Calculated properties

VCrO4-III by DFT (r2SCAN) => a-axis lattice constant 5.560 Å, unit cell dimension b 8.245 Å, unit-cell edge length c 6.038 Å; vs expt.: a = 5.589, b = 8.252, c = 5.993 Å (on the paper's own axes)
MgO (Fm-3m, No. 225), (110)-oriented surface, 10.5 Å film by PET-OMAD-S (machine-learned potential) => E_surf 2.32 J/m2; vs expt.: MgO (Fm-3m): mean surface energy = 1.2 J/m² (approximate)
ReVSi4, (100) thin film, about 8 Å thick ({001} on the underlying tetragonal axes) by vdW-DF-cx => theoretical band gap 0.00 eV
PdTe2 (P-3m1, No. 164), (10-10)-oriented surface, 7.0 Å film by SevenNet-0 (machine-learned potential) => E_surf 0.13 J/m2
BiTlNa6 (R-3m, No. 166), neutral missing Na atom (v_Na) (next to 1 Bi, 10 Na and 3 Tl), 32-atom cell by DFT-PBEsol => mean outward NN displacement Δr around the defect -0.196 Å, max. displacement of host atoms 1.067 Å
SnZnPAs (R3m, No. 160), neutral Zn on the Sn site (Zn_Sn), 28-atom cell, from the pure elements by DFT-PBE => formation enthalpy 0.08 eV
AlB2-type ScB2 (P6/mmm, No. 191), (11-20)-oriented surface, 7.8 Å film by DFT (LDA) => E_vac − EF 3.93 eV; vs expt.: work function = 5 eV (single crystal, (11-20) face, synchrotron X-ray photoemission)
Al3Ga4BN4As4 (P3m1, No. 156) by r2SCAN+rVV10 => N(E) within ~0.4 eV of EF 0.102 states/eV per atom
ordered Sn0.25Si0.75C (P3m1, No. 156), neutral missing Sn atom (v_Sn), 32-atom cell by DFT-PBEsol => mean outward NN displacement Δr around the defect -0.010 Å, max. displacement of host atoms 0.164 Å
ordered Ge1.5Si1.5N4 (R-3m, No. 166), neutral missing Ge atom (v_Ge) (6-fold site), 28-atom cell, from the pure elements by DFT-PBE => formation enthalpy 6.95 eV
zabuyelite (Li2CO3) (C2/c), (001) surface, 8.4 Å film by optB88-vdW => E_vac − E_CBM 1.33 eV
MgZnSiO4 (I212121), In substituting for Zn, 1 in 4 by HSEsol (remark: doubtful: the moment doesn't fit the electron count, so bands are partly filled on this k-mesh) => theoretical widest band gap in the vicinity of the Fermi level 3.586 eV, theoretical energy gap between occupied and unoccupied states 0.000 eV, net μ_spin per cell 0.724 μ_B, highest spin magnetic moment among all atomic sites 0.273 μ_B
zinc-blende GaAs (F-43m, No. 216), (110)-oriented surface, 4.1 Å film by DFT-PBE => E_vac − E_CBM 3.72 eV; vs expt.: electron affinity = 4.07 eV (single crystal, (110) face, photoelectric threshold minus gap)
InCa2 (Pnma, No. 62), (010)-oriented surface, 5.3 Å film by DFT-PBEsol => E_surf 0.60 J/m2
In2Au2CuAg3 (Pmm2, No. 25) by PET-OMat-S (machine-learned potential) => Hill shear modulus 11.30 GPa, polycrystalline Young's modulus (Hill) 32.12 GPa, ω_max(Γ) of the simulation cell 170.2 1/cm, E_mix (ref. Ag3Cu3In2 and Ag3Au3In2, both Pmm2) -7.357 meV/atom, Poisson's ratio νH in the Hill approximation 0.422, longitudinal sound speed in the polycrystalline material 2.743 km s⁻¹
L12 AuAg3 (Pm-3m, No. 221) by RPBE => N(E) within ~0.4 eV of EF 0.282 states/eV per atom, Hill shear modulus 23.95 GPa, polycrystalline Young's modulus (Hill) 65.32 GPa, enthalpy of mixing ΔH_mix with respect to pure Fm-3m gold and Fm-3m silver -43.17 meV/atom
tetragonal LiH2N, neutral missing H atom (v_H) (site 1 of 2), 64-atom cell, from the pure elements by PET-OMat-S+D3(BJ) (machine-learned potential) => formation enthalpy 2.40 eV
BiSbS2I2 (Pmn21, No. 31) by GLLB-SC => theoretical Eg^dir 2.826 eV
PtSSe (C2/m), sheet, 2 layers by rev-vdW-DF2 => E_vac − E_CBM 4.94 eV
TiZrCS (R3m, No. 160) by DFT-PBE => V/N 14.2 A^3/atom
ordered K0.5Na0.5H (P4/mmm, No. 123), (110)-oriented surface, 12.8 Å film by rSCAN => ionization potential 3.96 eV
PdAg3 (Pm-3m, No. 221) by PET-MAD-S 1.6 (machine-learned potential) => Hill shear modulus 30.82 GPa, polycrystalline Young's modulus (Hill) 83.87 GPa, enthalpy of mixing ΔH_mix with respect to pure Fm-3m silver and Fm-3m palladium -57.87 meV/atom, Poisson's ratio νH in the Hill approximation 0.360, longitudinal sound speed in the polycrystalline material 3.639 km s⁻¹, polycrystalline shear wave velocity 1.700 km s⁻¹
ε-Hf3N2, (11-20)-oriented surface, 6.4 Å film by DFT (r2SCAN) => E_vac − EF 3.24 eV
FeCrO3 (R32, No. 155) by SCAN => theoretical widest band gap in the vicinity of the Fermi level 1.254 eV, theoretical energy gap between occupied and unoccupied states 1.254 eV; vs expt.: FeCrO3 (alloy, R-3c): band gap = 1.67 eV (diffuse reflectance at room temperature)
KCdSb (P4/nmm), neutral Cd vacancy, 24-atom cell by DFT (r2SCAN) (remark: doubtful: the moment doesn't fit the electron count, so bands are partly filled on this k-mesh) => net μ_spin per cell 0.665 μ_B, highest spin magnetic moment among all atomic sites 0.062 μ_B
Ta2ZrC3 (Pmmn, No. 59) by DFT (r2SCAN) (remark: doubtful) => N(E) within ~0.4 eV of EF 0.266 states/eV per atom
Ga2AlAs3 (Cmc21), (010) surface, 10.4 Å film by DFT-PBEsol => ionization potential 5.07 eV
ordered Sr2Hf0.5Zr0.5SnO6 (I4/m, No. 87) by DFT-PBEsol => hole effective mass (harmonic mean over directions) 1.116 m_e, E_mix (ref. Sr2HfSnO6 and Sr2ZrSnO6, both P4/m) 0.088 meV/atom
RhCoRu (P3m1, No. 156) by DFT-PBEsol (remark: doubtful: the cell and its end members may not have kept one structure) => E_mix (ref. RuCo2 and RuRh2, both P-3m1) 20.29 meV/atom
NaCl-type CrTe by vdW-DF-C09 => N(E) within ~0.4 eV of EF 0.445 states/eV per atom, near-EF spin polarization 93.68 %, highest spin magnetic moment among all atomic sites 4.073 μ_B; vs expt.: CrTe (NiAs type, P63/mmc): ordered moment = 2.45 μB (for Cr)
sulvanite-type TaCu3S4 (P-43m, No. 215), Ni substitutional on Cu (Ni_Cu), 1 in 12 by DFT-PBE => net μ_spin per cell 0.998 μ_B, highest spin magnetic moment among all atomic sites 0.598 μ_B
Si3GeC2 (Cc), (010) surface, 15.1 Å film by DFT-PBEsol => E_surf 1.50 J/m2